Simulation summary

1. wolframite InTaO₄ (space group P2/c, No. 13): r2SCAN cell parameter a 4.842 Å, b-axis lattice constant 5.803 Å, lattice constant c 5.172 Å, lattice parameter β 91.32 degrees; vs measured: a = 4.832 Å (powder XRD, on the paper's own axes)
2. layered perovskite Sr₂RuO₄: r2SCAN+D3 isotropic shear modulus 79.9 GPa, tensile modulus (isotropic) 204 GPa, isotropic Poisson's ratio 0.275, c11 324 GPa, c12 64.2 GPa, c13 81.0 GPa; vs measured: shear modulus 66.79 GPa (single crystal, 295 K), C11 235 GPa (single crystal, 4 K, pulse-echo ultrasound), C12 128 GPa (single crystal, 4 K, pulse-echo ultrasound), C13 71 GPa (300 K, resonant ultrasound spectroscopy)
3. CePt2 (space group Fd-3m): LDA cell parameter a 7.596 Å; vs measured: a = 7.725 Å (C15)
4. CrF₂ (space group P2₁/c, No. 14): HSE06 formation energy from the elements -2.80 eV atom⁻¹; vs measured: formation enthalpy -778 kJ/mol (298 K)
5. Ni2NbSn (space group Fm-3m): r2SCAN+D4 formation energy from the elements -0.21 eV atom⁻¹
6. Cr₅Ge₃ (space group I4/mcm, No. 140): RPBE (remark: in its own antiferromagnetic order) total magnetic moment per atom 0.00 μ_B/atom
7. ThCr2Si2-type LaPd₂As₂: BEEF-vdW formation energy from the elements -0.86 eV atom⁻¹
8. NaBa₂Cu₃S₅ (space group C2/m, No. 12): PBE calculated direct band gap 0.88 eV